Relaxed structures from a DFT study of interstitial Mo in Si2CN4 (Aea2)

They can include metastable forms and reference structures, such as a clean host or a free molecule. Learned potentials proposed many of the starting structures, and made any amorphous part.

A periodic cell (C12MoN48Si24, charge +4, atomic moments summing to 1.8 μB), relaxed in r2SCAN with forces of up to 0.13 eV/Å left:
85
Lattice="10.9346 0 0 5.4673 -6.963 -7.2743 5.4673 6.963 -7.2743" pbc="T T T"
C 10.973 0.054 -14.482
C 16.069 -0.001 -14.345
N 13.537 -1.315 -12.426
C 13.49 -0.102 -12.088
N 19.392 -1.099 -11.928
C 19.235 0.093 -11.851
N 13.421 1.057 -11.856
N 19.089 1.286 -11.724
Si 7.684 -4.026 -9.734
Si 10.478 -2.814 -9.661
Si 15.88 -2.731 -9.676
Si 11.491 2.788 -9.7
Si 16.974 2.86 -9.701
Si 14.198 4.117 -9.719
Si 8.815 4.207 -9.731
Si 13.197 -4.19 -9.637
N 16.192 -1.087 -9.46
C 10.939 0.001 -9.396
C 16.516 0.07 -9.418
N 11.01 1.209 -9.383
N 10.859 -1.202 -9.349
N 16.848 1.233 -9.316
N 17.125 -3.697 -8.952
N 13.011 3.129 -8.954
N 15.725 3.763 -8.964
N 10.313 3.862 -8.977
N 11.658 -3.853 -8.933
N 8.955 -3.228 -8.936
N 14.378 -3.136 -8.937
N 7.556 3.356 -8.833
Si 11.526 -4.193 -7.259
Si 5.989 -4.065 -7.289
Si 8.78 -2.969 -7.253
Si 14.206 -2.766 -7.258
Si 7.707 2.564 -7.291
Si 13.193 2.837 -7.27
Si 10.456 4.156 -7.306
Si 15.878 4.165 -7.329
Mo 7.747 5.199 -7.214
N 5.663 5.775 -7.23
N 5.478 -5.728 -7.149
N 10.041 5.838 -7.07
N 11.108 -5.89 -7.025
N 13.801 -1.16 -6.962
C 8.169 -0.197 -6.993
C 13.65 0.036 -6.963
N 7.991 1.003 -6.997
N 8.331 -1.373 -6.923
N 13.49 1.233 -6.893
N 7.539 -3.955 -6.537
N 13.033 -3.823 -6.521
N 10.285 -3.285 -6.498
N 15.75 -3.1 -6.515
N 11.698 3.342 -6.515
N 6.335 3.392 -6.52
N 8.928 3.618 -6.521
N 14.428 3.84 -6.527
N 5.579 1.259 -4.875
Si 11.509 2.879 -4.853
Si 7.675 -4.175 -4.837
Si 13.193 -4.096 -4.833
Si 10.435 -2.797 -4.849
Si 5.004 -2.742 -4.841
Si 6.027 2.871 -4.821
Si 8.758 4.035 -4.792
Si 14.262 4.232 -4.845
N 10.717 -1.136 -4.657
C 5.498 0.062 -4.718
C 10.912 0.057 -4.682
N 11.094 1.257 -4.657
N 5.405 -1.126 -4.523
N 6.17 -3.802 -4.106
N 11.687 -3.715 -4.073
N 8.924 -3.252 -4.109
N 3.45 -3.046 -4.11
N 7.55 3.123 -4.05
N 13.018 3.272 -4.117
N 4.839 3.853 -4.084
N 10.283 3.876 -4.094
N 2.517 1.218 -2.328
C 8.261 -0.029 -2.16
C 2.657 0.06 -2.183
N 8.383 -1.23 -2.14
N 8.152 1.17 -2.099
N 2.738 -1.166 -1.912

A periodic cell (C12MoN48Si24, charge +2), relaxed in r2SCAN with forces of up to 0.26 eV/Å left:
85
Lattice="10.9346 0 0 5.4673 -6.963 -7.2743 5.4673 6.963 -7.2743" pbc="T T T"
C 11.34 -0.119 -14.299
C 16.194 0.087 -14.299
C 13.517 0.04 -12.285
N 13.672 -1.238 -12.147
N 19.334 -1.106 -11.854
C 19.169 0.089 -11.888
N 19.01 1.284 -11.872
N 13.479 1.15 -11.728
Si 7.634 -4.112 -9.728
Si 10.376 -2.804 -9.683
Si 15.847 -2.833 -9.674
Si 11.433 2.808 -9.662
Si 16.895 2.781 -9.707
Si 8.682 4.126 -9.659
Si 14.177 4.153 -9.675
Si 13.115 -4.156 -9.642
C 16.417 -0.039 -9.469
N 16.534 1.159 -9.454
N 10.703 -1.174 -9.406
N 16.316 -1.24 -9.426
C 10.861 0.022 -9.387
N 11.005 1.218 -9.301
N 17.051 -3.859 -8.95
N 11.591 -3.776 -8.927
N 8.863 -3.227 -8.935
N 14.321 -3.133 -8.935
N 7.485 3.115 -8.933
N 12.946 3.201 -8.927
N 10.221 3.847 -8.934
N 15.698 3.759 -8.934
Si 5.963 -4.206 -7.263
Si 11.458 -4.072 -7.252
Si 8.674 -2.874 -7.259
Si 14.195 -2.754 -7.257
Si 7.614 2.683 -7.269
Si 13.123 2.884 -7.254
Si 15.909 4.037 -7.259
Si 10.347 4.196 -7.272
N 5.598 -5.891 -7.085
N 11.174 -5.779 -6.991
N 8.259 -1.251 -7.009
N 13.95 -1.1 -6.992
C 8.232 -0.052 -7.005
C 13.687 0.078 -6.984
N 5.851 5.576 -7.008
N 10.174 5.927 -7.01
N 8.222 1.161 -6.938
N 13.433 1.26 -6.911
Mo 7.949 5.962 -6.864
N 7.48 -3.872 -6.51
N 12.945 -3.686 -6.504
N 10.19 -3.202 -6.502
N 15.681 -3.249 -6.501
N 6.097 2.967 -6.499
N 11.602 3.341 -6.505
N 8.745 3.857 -6.544
N 14.358 3.884 -6.524
Si 11.443 2.866 -4.851
Si 7.642 -4.183 -4.811
Si 13.113 -4.065 -4.834
Si 4.931 -2.841 -4.83
Si 10.356 -2.792 -4.833
Si 5.933 2.737 -4.79
Si 8.665 4.06 -4.787
Si 14.199 4.226 -4.837
C 10.901 0.04 -4.666
N 11.082 1.235 -4.653
N 5.401 -1.238 -4.622
N 10.726 -1.153 -4.626
C 5.462 -0.039 -4.54
N 5.523 1.158 -4.383
N 6.11 -3.844 -4.072
N 11.59 -3.753 -4.086
N 8.847 -3.17 -4.08
N 3.376 -3.063 -4.068
N 7.466 3.115 -4.06
N 12.95 3.257 -4.108
N 4.767 3.81 -4.093
N 10.196 3.798 -4.092
N 2.549 1.152 -2.356
C 2.655 -0.015 -2.157
N 8.401 -1.178 -2.091
C 8.221 0.013 -2.11
N 8.047 1.206 -2.051
N 2.738 -1.213 -1.805

A periodic cell (C12MoN48Si24), relaxed in r2SCAN with forces of up to 0.57 eV/Å left:
85
Lattice="10.9346 0 0 5.4673 -6.963 -7.2743 5.4673 6.963 -7.2743" pbc="T T T"
C 11.452 0.019 -14.359
C 16.301 0.006 -14.302
C 13.549 0.098 -12.484
N 13.717 -1.199 -12.314
C 19.168 0.062 -11.859
N 19.298 -1.139 -11.825
N 13.517 1.13 -11.757
N 19.033 1.261 -11.826
Si 7.65 -4.246 -9.694
Si 13.137 -4.14 -9.679
Si 10.378 -2.843 -9.675
Si 15.868 -2.835 -9.685
Si 11.462 2.786 -9.681
Si 16.911 2.797 -9.704
Si 14.193 4.148 -9.699
Si 8.706 4.166 -9.646
N 16.249 -1.209 -9.46
C 16.384 -0.013 -9.475
N 10.742 -1.211 -9.407
C 10.914 -0.017 -9.4
N 16.525 1.183 -9.427
N 11.075 1.178 -9.32
N 17.06 -3.831 -8.954
N 7.507 3.104 -8.951
N 11.613 -3.809 -8.933
N 8.871 -3.253 -8.948
N 14.339 -3.149 -8.936
N 12.972 3.194 -8.935
N 10.247 3.792 -8.946
N 15.713 3.783 -8.942
Si 5.93 -4.255 -7.275
Si 11.488 -4.155 -7.255
Si 8.685 -2.94 -7.272
Si 14.211 -2.778 -7.255
Si 7.627 2.671 -7.286
Si 13.156 2.874 -7.258
Si 10.373 4.137 -7.28
Si 15.91 4.135 -7.266
N 5.353 -5.847 -7.1
N 11.273 -5.844 -6.997
N 8.318 -1.309 -6.987
N 13.877 -1.132 -7.012
C 8.179 -0.118 -7.024
C 13.7 0.062 -7.003
N 8.052 1.084 -6.994
N 5.773 5.67 -7.037
N 10.343 5.842 -7.005
Mo 7.778 5.933 -7.018
N 13.527 1.257 -6.935
N 8.831 3.709 -6.556
N 7.471 -3.901 -6.53
N 12.97 -3.719 -6.499
N 10.208 -3.279 -6.513
N 15.709 -3.187 -6.504
N 6.121 3.058 -6.519
N 11.635 3.28 -6.512
N 14.366 3.885 -6.52
Si 10.364 -2.828 -4.853
Si 8.703 4.121 -4.854
Si 7.649 -4.228 -4.84
Si 13.14 -4.086 -4.824
Si 4.944 -2.823 -4.83
Si 5.973 2.79 -4.818
Si 11.46 2.843 -4.847
Si 14.187 4.19 -4.821
N 10.727 -1.182 -4.665
C 10.896 0.014 -4.69
N 11.05 1.212 -4.682
N 5.402 -1.216 -4.572
C 5.509 -0.017 -4.55
N 5.638 1.18 -4.463
N 6.124 -3.844 -4.084
N 11.606 -3.764 -4.092
N 8.851 -3.185 -4.101
N 3.392 -3.068 -4.066
N 7.486 3.207 -4.077
N 12.964 3.201 -4.092
N 4.77 3.794 -4.091
N 10.215 3.801 -4.104
N 2.557 1.084 -2.304
C 8.238 0.011 -2.182
N 8.076 1.203 -2.202
N 8.395 -1.184 -2.112
N 2.797 -1.243 -1.72
C 2.61 0.062 -1.573

A periodic cell (C12MoN48Si24, charge -2), relaxed in r2SCAN with forces of up to 0.65 eV/Å left:
85
Lattice="10.9346 0 0 5.4673 -6.963 -7.2743 5.4673 6.963 -7.2743" pbc="T T T"
C 10.942 0.033 -14.288
C 16.394 0.001 -14.332
N 13.579 1.248 -11.967
C 13.641 0.05 -11.934
C 19.093 -0.034 -11.855
N 18.937 1.166 -11.853
N 13.689 -1.158 -11.845
N 19.243 -1.237 -11.801
Si 7.643 -4.17 -9.701
Si 13.182 -4.198 -9.69
Si 10.4 -2.889 -9.717
Si 15.859 -2.759 -9.703
Si 11.479 2.777 -9.716
Si 16.901 2.881 -9.709
Si 8.737 4.12 -9.711
Si 14.143 4.233 -9.698
N 10.829 -1.256 -9.56
C 10.956 -0.058 -9.52
N 11.104 1.14 -9.451
N 16.46 1.258 -9.48
N 16.198 -1.136 -9.37
C 16.342 0.06 -9.449
N 11.645 -3.827 -8.956
N 17.075 -3.745 -8.963
N 8.894 -3.225 -8.958
N 14.343 -3.144 -8.961
N 12.988 3.132 -8.957
N 7.504 3.156 -8.951
N 10.247 3.738 -8.963
N 15.693 3.86 -8.949
Si 6.013 -4.097 -7.28
Si 11.46 -4.135 -7.261
Si 14.194 -2.819 -7.275
Si 8.757 -2.688 -7.289
N 8.475 -1.053 -7.257
Si 7.63 2.784 -7.257
Si 13.102 2.81 -7.273
Si 10.385 4.139 -7.296
Si 15.825 4.187 -7.264
N 11.08 -5.768 -7
N 5.707 -5.747 -7.016
N 13.781 -1.201 -7.023
C 13.632 -0.006 -7.009
N 10.757 5.77 -7.043
N 13.482 1.19 -6.95
N 5.263 5.809 -6.933
N 7.912 1.209 -6.795
N 8.854 3.835 -6.55
N 12.992 -3.808 -6.524
N 7.516 -3.678 -6.54
N 15.701 -3.181 -6.537
N 10.267 -3.142 -6.525
C 8.341 -0.003 -6.546
N 6.105 3.203 -6.522
N 11.582 3.167 -6.53
N 14.31 3.789 -6.52
Si 7.695 -4.068 -4.873
Si 5.008 -2.736 -4.873
Si 11.324 2.741 -4.859
Si 5.982 2.751 -4.857
Si 8.734 4.227 -4.877
Si 13.145 -4.133 -4.837
Si 10.422 -2.674 -4.843
N 5.489 -1.161 -4.77
Si 14.136 4.087 -4.838
C 6.215 -0.122 -4.73
N 10.452 1.299 -4.676
N 10.864 -1.071 -4.594
C 10.176 0.017 -4.561
Mo 8.182 0.887 -4.595
N 5.947 1.133 -4.387
N 6.162 -3.815 -4.111
N 11.631 -3.72 -4.105
N 3.464 -3.172 -4.116
N 8.895 -3.123 -4.104
N 7.572 3.148 -4.149
N 12.909 3.071 -4.124
N 4.736 3.689 -4.112
N 10.259 3.934 -4.124
C 8.129 -0.079 -2.702
N 8.279 1.189 -2.345
C 2.703 -0.03 -2.172
N 2.921 -1.214 -2.13
N 2.482 1.155 -2.129
N 8.221 -1.167 -2.035

A periodic cell (C12MoN48Si24, charge -2, atomic moments summing to 1.7 μB), relaxed in r2SCAN with forces of up to 0.72 eV/Å left:
85
Lattice="10.9346 0 0 5.4673 -6.963 -7.2743 5.4673 6.963 -7.2743" pbc="T T T"
C 10.926 0.032 -14.303
C 16.398 0.009 -14.321
N 13.683 -1.159 -11.865
C 19.086 -0.01 -11.872
C 13.649 0.05 -11.924
N 18.928 1.188 -11.851
N 13.598 1.25 -11.925
N 19.232 -1.212 -11.838
N 15.734 -3.009 -11.389
Si 7.652 -4.175 -9.707
Si 13.155 -4.214 -9.703
Si 10.405 -2.863 -9.709
Si 15.86 -2.776 -9.692
Si 11.491 2.788 -9.712
Si 16.932 2.857 -9.716
Si 8.75 4.114 -9.702
Si 14.189 4.19 -9.691
N 10.819 -1.237 -9.477
C 10.948 -0.039 -9.48
N 16.499 1.229 -9.516
C 16.339 0.037 -9.446
N 11.093 1.16 -9.442
N 16.147 -1.149 -9.328
N 11.64 -3.821 -8.956
N 17.089 -3.745 -8.955
N 8.905 -3.249 -8.961
N 7.537 3.115 -8.952
N 13.007 3.12 -8.956
N 10.269 3.761 -8.956
N 14.358 -3.224 -8.949
N 15.727 3.817 -8.945
Si 6.01 -4.098 -7.27
Si 11.458 -4.127 -7.261
Si 14.203 -2.825 -7.275
Si 8.738 -2.721 -7.301
N 8.378 -1.094 -7.309
Si 7.676 2.764 -7.253
Si 13.124 2.808 -7.267
Si 10.406 4.144 -7.285
Si 15.858 4.177 -7.272
N 13.773 -1.206 -7.075
N 11.079 -5.758 -6.993
N 5.655 -5.74 -7.031
C 13.628 -0.012 -7.03
N 13.472 1.182 -6.952
N 5.271 5.806 -6.953
N 10.765 5.778 -7.029
N 8.034 1.198 -6.727
N 12.992 -3.8 -6.524
N 7.524 -3.723 -6.535
N 15.717 -3.153 -6.524
N 10.258 -3.134 -6.536
C 8.223 -0.095 -6.536
N 6.155 3.22 -6.538
N 11.61 3.183 -6.52
N 8.879 3.823 -6.539
N 14.345 3.777 -6.519
Si 7.704 -4.074 -4.862
Si 10.427 -2.656 -4.859
Si 5.97 2.798 -4.874
Si 8.735 4.222 -4.868
Si 13.149 -4.114 -4.838
Si 5.008 -2.716 -4.847
Si 11.357 2.781 -4.844
Si 14.159 4.117 -4.843
N 5.433 -1.14 -4.659
N 10.871 -1.044 -4.667
C 10.219 0.066 -4.658
C 6.08 -0.042 -4.639
Mo 8.189 0.838 -4.601
N 5.66 1.197 -4.579
N 10.526 1.337 -4.614
N 6.173 -3.81 -4.109
N 11.64 -3.694 -4.104
N 3.469 -3.172 -4.107
N 8.908 -3.115 -4.106
N 12.937 3.108 -4.119
N 7.553 3.168 -4.137
N 4.764 3.781 -4.115
C 8.211 -0.167 -2.71
N 8.083 1.121 -2.451
C 2.686 -0.044 -2.178
N 2.47 1.142 -2.15
N 2.889 -1.232 -2.116
N 8.322 -1.202 -1.976

A periodic cell (C12MoN48Si24, charge -4), relaxed in r2SCAN with forces of up to 0.16 eV/Å left:
85
Lattice="10.9346 0 0 5.4673 -6.963 -7.2743 5.4673 6.963 -7.2743" pbc="T T T"
C 11.715 -0.059 -14.3
C 15.671 0.086 -14.321
C 13.669 0.05 -12.346
C 19.124 -0.008 -11.898
N 18.858 1.166 -11.861
N 19.397 -1.181 -11.837
N 13.78 -1.123 -11.692
N 13.553 1.203 -11.726
Si 7.67 -4.258 -9.694
Si 13.114 -4.137 -9.704
Si 10.38 -2.852 -9.708
Si 15.868 -2.849 -9.693
Si 11.463 2.812 -9.701
Si 16.912 2.813 -9.698
Si 14.206 4.147 -9.688
Si 8.708 4.186 -9.69
N 10.739 -1.207 -9.492
C 10.941 -0.019 -9.499
C 16.379 -0.021 -9.476
N 16.519 1.177 -9.461
N 16.269 -1.22 -9.403
N 11.116 1.172 -9.424
N 11.608 -3.781 -8.953
N 17.072 -3.824 -8.961
N 8.862 -3.171 -8.963
N 7.509 3.104 -8.965
N 14.338 -3.185 -8.95
N 12.975 3.191 -8.941
N 10.232 3.743 -8.948
N 15.712 3.779 -8.939
Si 5.984 -4.287 -7.28
Si 11.351 -4.224 -7.273
Si 14.17 -2.864 -7.271
Si 8.692 -2.809 -7.289
Si 7.668 2.832 -7.276
Si 13.137 2.856 -7.265
Si 15.966 4.224 -7.257
Si 10.424 4.278 -7.3
N 10.848 -5.74 -7.052
N 8.287 -1.146 -7.095
N 5.585 -5.883 -7.028
N 13.85 -1.193 -7.03
C 13.669 0.002 -7.043
C 8.267 0.057 -7.044
N 13.492 1.2 -7.001
N 5.742 5.672 -7.004
N 10.829 5.853 -7.037
Mo 8.24 6.359 -7.019
N 8.261 1.266 -6.935
N 8.794 3.976 -6.572
N 7.49 -3.757 -6.528
N 12.913 -3.792 -6.532
N 15.681 -3.254 -6.538
N 10.233 -3.052 -6.54
N 6.116 3.009 -6.545
N 11.603 3.211 -6.536
N 14.38 3.819 -6.534
Si 7.693 -4.214 -4.851
Si 13.093 -4.153 -4.863
Si 4.913 -2.89 -4.868
Si 10.377 -2.781 -4.852
Si 6.01 2.76 -4.851
Si 11.45 2.871 -4.857
Si 14.21 4.137 -4.853
Si 8.679 4.286 -4.805
N 5.241 -1.228 -4.697
C 5.463 -0.05 -4.609
C 10.934 0.034 -4.609
N 11.061 1.23 -4.65
N 10.785 -1.162 -4.534
N 5.71 1.127 -4.489
N 6.158 -3.781 -4.094
N 11.588 -3.772 -4.101
N 3.405 -3.235 -4.105
N 8.862 -3.113 -4.102
N 7.515 3.163 -4.114
N 12.96 3.213 -4.106
N 4.776 3.719 -4.107
N 10.213 3.793 -4.102
N 2.577 1.118 -2.34
N 2.845 -1.22 -2.181
C 8.208 0.005 -2.165
N 8.037 1.196 -2.193
N 8.386 -1.186 -2.11
C 2.721 0 -1.68

A periodic cell (C12MoN48Si24, charge +6), relaxed in r2SCAN with forces of up to 0.16 eV/Å left:
85
Lattice="10.9346 0 0 5.4673 -6.963 -7.2743 5.4673 6.963 -7.2743" pbc="T T T"
C 16.265 0.038 -14.343
C 11.44 -0.208 -14.011
N 18.902 1.135 -12.07
N 13.684 -0.993 -11.934
C 19.048 -0.04 -11.883
C 13.659 0.229 -11.866
N 19.191 -1.223 -11.654
N 13.705 1.414 -11.739
Si 13.052 -3.872 -9.769
N 16.351 -1.261 -9.764
Si 7.662 -4.278 -9.686
Si 15.887 -2.855 -9.676
Si 10.32 -2.762 -9.708
Si 16.829 2.736 -9.705
Si 11.463 2.855 -9.651
Si 8.645 4.03 -9.677
Si 14.235 4.314 -9.693
C 16.318 -0.055 -9.611
N 10.666 -1.14 -9.46
C 10.966 0.034 -9.433
N 16.301 1.139 -9.415
N 11.277 1.199 -9.349
N 11.581 -3.731 -8.989
N 8.83 -3.233 -8.961
N 14.328 -3.097 -8.974
N 7.459 2.93 -8.958
N 12.974 3.414 -8.956
N 17.039 -3.915 -8.941
N 10.163 3.741 -8.891
N 15.748 3.912 -8.929
Si 11.461 -4.141 -7.311
Si 8.699 -2.918 -7.299
Si 14.167 -2.739 -7.266
Si 7.573 2.61 -7.32
Si 13.154 2.952 -7.316
Si 10.308 4.233 -7.255
Si 5.973 -4.214 -7.242
Si 15.931 4.092 -7.229
N 11.204 -5.798 -7.15
N 13.95 -1.059 -7.075
N 8.433 -1.183 -7.046
C 13.694 0.122 -7.045
N 10.388 5.864 -6.95
N 5.857 -6.013 -6.927
N 13.429 1.311 -6.943
C 8.371 -0.034 -6.82
N 7.453 -3.761 -6.489
N 12.921 -3.68 -6.533
N 10.189 -3.252 -6.538
N 15.643 -3.307 -6.526
N 8.32 1.206 -6.532
N 6.059 2.906 -6.527
N 11.614 3.331 -6.533
N 8.673 3.739 -6.462
N 14.368 3.943 -6.531
N 6.092 5.471 -6.535
Si 7.518 4.759 -5.526
Si 11.653 2.727 -4.957
Si 13.084 -4.191 -4.884
Si 10.407 -2.9 -4.88
C 10.965 -0.079 -4.866
N 10.841 1.168 -4.861
Si 7.654 -3.989 -4.785
Si 4.848 -2.909 -4.841
N 10.979 -1.252 -4.796
Mo 9.003 2.287 -4.799
Si 5.775 2.643 -4.826
Si 14.164 4.2 -4.827
N 5.13 -1.249 -4.651
C 5.393 -0.095 -4.531
N 5.698 1.075 -4.354
N 7.343 3.409 -4.259
N 11.562 -3.867 -4.095
N 6.122 -3.756 -4.06
N 3.362 -3.285 -4.069
N 8.869 -2.94 -4.106
N 13.039 3.057 -4.11
N 10.237 3.411 -4.075
N 4.732 3.777 -4.111
N 8.277 1.477 -3.03
C 8.417 0.271 -2.631
N 8.546 -0.859 -2.309
C 2.609 -0.148 -2.159
N 2.528 1.059 -2.163
N 2.651 -1.356 -2.08

A periodic cell (C12MoN48Si24, charge -3, atomic moments summing to 0.9 μB), relaxed in r2SCAN with forces of up to 0.20 eV/Å left:
85
Lattice="10.9346 0 0 5.4673 -6.963 -7.2743 5.4673 6.963 -7.2743" pbc="T T T"
C 10.914 0.042 -14.337
C 16.396 0.022 -14.307
N 13.633 -1.211 -11.86
N 19.239 -1.171 -11.876
C 13.595 0 -11.917
C 19.114 0.034 -11.89
N 13.537 1.202 -11.918
N 18.981 1.235 -11.851
N 15.727 -3.005 -11.395
Si 13.156 -4.275 -9.698
Si 7.656 -4.155 -9.71
Si 10.416 -2.859 -9.701
Si 15.85 -2.784 -9.699
Si 11.479 2.792 -9.715
Si 16.954 2.852 -9.718
Si 8.756 4.135 -9.692
Si 14.189 4.162 -9.691
N 16.569 1.204 -9.558
C 10.924 -0.034 -9.456
C 16.353 0.025 -9.458
N 11.037 1.169 -9.454
N 10.828 -1.236 -9.416
N 16.105 -1.15 -9.323
N 11.644 -3.832 -8.956
N 17.092 -3.73 -8.956
N 14.357 -3.25 -8.957
N 8.913 -3.245 -8.959
N 13.004 3.089 -8.957
N 7.552 3.115 -8.949
N 10.276 3.781 -8.949
N 15.727 3.777 -8.943
Si 6.003 -4.083 -7.27
Si 11.465 -4.112 -7.257
Si 14.213 -2.82 -7.287
Si 8.733 -2.723 -7.294
N 8.354 -1.103 -7.327
Si 13.127 2.814 -7.261
Si 10.402 4.152 -7.276
Si 15.87 4.168 -7.278
Si 7.678 2.729 -7.241
N 13.772 -1.197 -7.125
N 11.113 -5.75 -6.971
N 5.609 -5.725 -7.048
C 13.623 -0.005 -7.04
N 5.294 5.809 -7.007
N 10.723 5.798 -7.017
N 13.452 1.184 -6.936
N 8.024 1.169 -6.72
N 7.528 -3.757 -6.538
N 12.999 -3.775 -6.524
N 10.263 -3.126 -6.532
N 15.726 -3.118 -6.526
C 8.217 -0.14 -6.483
N 6.16 3.218 -6.537
N 11.62 3.208 -6.519
N 8.882 3.805 -6.541
N 14.353 3.788 -6.523
Si 7.695 -4.099 -4.862
Si 10.427 -2.655 -4.851
Si 5.92 2.76 -4.876
Si 8.714 4.17 -4.867
Si 13.181 -4.067 -4.838
Si 5.05 -2.636 -4.847
Si 11.372 2.79 -4.842
Si 14.172 4.148 -4.847
N 5.585 -1.118 -4.66
N 10.85 -1.044 -4.648
C 6.127 0.076 -4.633
C 10.209 0.087 -4.639
Mo 8.205 0.788 -4.593
N 5.41 1.203 -4.606
N 10.624 1.334 -4.601
N 7.55 3.075 -4.151
N 6.167 -3.816 -4.109
N 11.663 -3.684 -4.101
N 8.919 -3.17 -4.1
N 3.485 -3.111 -4.101
N 12.946 3.159 -4.113
N 4.78 3.847 -4.117
C 8.218 -0.224 -2.756
N 8.075 1.07 -2.426
C 2.68 -0.028 -2.176
N 2.45 1.155 -2.169
N 2.887 -1.214 -2.084
N 8.326 -1.237 -1.972

A periodic cell (C12MoN48Si24, charge -1, atomic moments summing to 0.9 μB), relaxed in r2SCAN with forces of up to 0.14 eV/Å left:
85
Lattice="10.9346 0 0 5.4673 -6.963 -7.2743 5.4673 6.963 -7.2743" pbc="T T T"
C 11.538 -0.022 -14.344
C 16.26 0.041 -14.316
C 13.586 0.114 -12.467
N 13.668 -1.17 -12.145
C 19.165 0.064 -11.888
N 18.986 1.257 -11.868
N 19.329 -1.132 -11.84
N 13.553 1.165 -11.742
Si 7.662 -4.243 -9.707
Si 13.145 -4.128 -9.692
Si 10.385 -2.832 -9.696
Si 15.883 -2.824 -9.692
Si 11.464 2.807 -9.695
Si 16.92 2.819 -9.71
Si 8.692 4.212 -9.666
Si 14.204 4.157 -9.701
C 16.395 -0.003 -9.488
N 16.52 1.195 -9.481
N 10.755 -1.198 -9.428
N 16.282 -1.201 -9.428
C 10.918 -0.002 -9.429
N 11.062 1.195 -9.351
N 17.067 -3.831 -8.967
N 8.878 -3.223 -8.963
N 14.346 -3.132 -8.953
N 7.522 3.101 -8.967
N 10.247 3.814 -8.966
N 11.621 -3.79 -8.948
N 12.976 3.204 -8.944
N 15.719 3.794 -8.947
Si 5.952 -4.282 -7.287
Si 11.486 -4.128 -7.272
Si 8.689 -2.916 -7.287
Si 14.223 -2.775 -7.271
Si 7.642 2.706 -7.295
Si 13.158 2.894 -7.266
Si 10.367 4.161 -7.301
Si 15.948 4.168 -7.266
N 5.429 -5.877 -7.092
N 11.249 -5.815 -7.018
N 8.337 -1.276 -7.014
N 13.919 -1.118 -7.019
C 8.221 -0.082 -7.038
C 13.697 0.069 -7.015
N 8.121 1.123 -6.996
N 13.475 1.257 -6.953
N 5.791 5.655 -7.004
N 10.322 5.867 -7.008
Mo 7.925 5.964 -7.009
N 8.823 3.773 -6.559
N 7.481 -3.867 -6.538
N 12.971 -3.707 -6.516
N 10.218 -3.24 -6.527
N 15.712 -3.21 -6.525
N 6.122 3.023 -6.535
N 11.635 3.312 -6.522
N 14.38 3.887 -6.533
Si 7.68 -4.216 -4.85
Si 4.955 -2.839 -4.854
Si 10.377 -2.799 -4.865
Si 11.454 2.88 -4.853
Si 13.144 -4.072 -4.839
Si 5.986 2.781 -4.833
Si 8.682 4.19 -4.838
Si 14.202 4.19 -4.837
N 10.748 -1.152 -4.692
C 10.9 0.047 -4.705
N 11.029 1.247 -4.694
N 5.398 -1.22 -4.626
C 5.507 -0.022 -4.569
N 5.64 1.172 -4.455
N 6.147 -3.827 -4.095
N 11.616 -3.738 -4.101
N 3.412 -3.086 -4.084
N 8.867 -3.146 -4.108
N 7.504 3.177 -4.095
N 12.966 3.22 -4.108
N 4.783 3.789 -4.106
N 10.215 3.838 -4.112
N 2.555 1.1 -2.338
C 8.24 0.024 -2.169
N 8.08 1.218 -2.159
N 8.386 -1.173 -2.125
N 2.761 -1.222 -1.847
C 2.631 0.074 -1.588

A periodic cell (C12MoN48Si24, charge +1, atomic moments summing to 0.8 μB), relaxed in r2SCAN with forces of up to 0.65 eV/Å left:
85
Lattice="10.9346 0 0 5.4673 -6.963 -7.2743 5.4673 6.963 -7.2743" pbc="T T T"
C 11.482 0.004 -14.323
C 16.213 0.058 -14.289
C 13.488 0.049 -12.326
N 13.661 -1.249 -12.169
C 19.174 0.097 -11.872
N 19.331 -1.099 -11.838
N 19.013 1.291 -11.842
N 13.477 1.115 -11.662
Si 7.628 -4.126 -9.732
Si 10.375 -2.813 -9.666
Si 15.863 -2.826 -9.665
Si 11.443 2.806 -9.66
Si 16.906 2.802 -9.701
Si 8.695 4.142 -9.653
Si 14.187 4.153 -9.687
Si 13.125 -4.149 -9.642
C 16.407 -0.016 -9.47
N 16.53 1.182 -9.453
N 10.694 -1.18 -9.379
N 16.298 -1.216 -9.429
C 10.864 0.015 -9.373
N 11.016 1.212 -9.293
N 11.6 -3.778 -8.918
N 17.062 -3.844 -8.942
N 8.869 -3.263 -8.927
N 14.333 -3.136 -8.927
N 7.5 3.122 -8.927
N 12.959 3.205 -8.928
N 10.231 3.841 -8.933
N 15.711 3.784 -8.934
Si 5.925 -4.269 -7.256
Si 7.635 2.668 -7.264
Si 13.142 2.898 -7.252
Si 15.921 4.116 -7.261
Si 10.347 4.177 -7.264
Si 11.472 -4.105 -7.244
Si 8.659 -2.933 -7.247
Si 14.211 -2.752 -7.248
N 5.368 -5.876 -7.127
N 11.199 -5.804 -6.986
N 8.227 -1.316 -6.995
N 13.921 -1.099 -6.997
C 8.163 -0.117 -7.018
C 13.687 0.086 -6.985
N 8.11 1.092 -6.977
N 5.825 5.648 -7.016
N 10.203 5.903 -6.999
N 13.456 1.273 -6.909
Mo 7.806 5.967 -6.854
N 7.475 -3.946 -6.511
N 12.957 -3.686 -6.496
N 10.191 -3.239 -6.501
N 15.702 -3.205 -6.498
N 6.122 3.037 -6.499
N 11.627 3.349 -6.507
N 8.82 3.729 -6.518
N 14.371 3.899 -6.522
Si 11.455 2.873 -4.856
Si 7.638 -4.236 -4.807
Si 13.124 -4.059 -4.825
Si 4.944 -2.822 -4.829
Si 10.35 -2.8 -4.838
Si 5.949 2.773 -4.795
Si 8.688 4.064 -4.801
Si 14.205 4.236 -4.836
N 10.705 -1.15 -4.65
C 10.897 0.042 -4.688
N 11.09 1.235 -4.681
N 5.403 -1.214 -4.595
C 5.471 -0.014 -4.541
N 5.537 1.187 -4.412
N 6.112 -3.837 -4.067
N 11.601 -3.733 -4.083
N 8.845 -3.19 -4.089
N 3.387 -3.053 -4.064
N 7.478 3.134 -4.055
N 12.958 3.268 -4.109
N 4.772 3.824 -4.082
N 10.214 3.8 -4.081
N 2.539 1.143 -2.416
N 8.395 -1.179 -2.12
C 2.646 -0.011 -2.145
C 8.222 0.014 -2.132
N 8.039 1.204 -2.084
N 2.744 -1.208 -1.799
